TaB [Cmcm], (130) surface / DFT-PBE / surface energy: 3.48 J/m²
half-Heusler PbPdZr / DFT-HSE06 / theoretical least direct gap: 1.40 eV
CsCl-type InLa [No. 221] / DFT-r2SCAN / volume: 31.0 Å³ per atom
tetragonal Mn₂Si₂Th [No. 139] / DFT-PBE / largest atomic moment: 1.75 μB / magnetisation: 0.00 T / size of the spin polarisation at Fermi level: 0.0 % / lead of parallel spins over the best other order: -22 meV per magnetic atom [experiment: ordered moment 1.75 μB (tetragonal, for Mn)]
monoclinic Cs₂CuHSe₂ (100) [No. 12] / r2SCAN+rVV10 / surface energy: 0.15 J/m²
SrNiGe [Cmce] / DFT-r2SCAN / volume: 23.0 Å³ per atom [experiment: SrNiGe (Pnma): volume 22.71 Å³/atom (293 K, diffraction)]
Ca2MgO2Br2 [P21/m] / r2SCAN+rVV10 / net magnetic moment: 0.00 μB per atom
hexagonal C₁₁W₁₂Zn [No. 187], compare: mixture / BEEF-vdW against the same mixture / energy in BEEF-vdW above the mixture of its competing phases: 27 meV per atom
hexagonal La₂O₂S / DFT-r2SCAN / density: 5.72 g/cm³ / energy above competing phases: -121 meV/atom / cohesive energy: 6.76 eV/atom [experiment: density 5.77 g/cm³]
fluorite-type PtAl2 [Fm-3m], (110) surface / DFT-r2SCAN / surface energy: 1.50 J/m²
rhombohedral BiCs₂Hg₄Pd₃ [No. 166], spin-paired calculation / DFT-r2SCAN / volume: 29.6 Å³ per atom
SnSi4O(AsO4)6 [R-3] / DFT-r2SCAN / electronic permittivity by r2SCAN: 2.67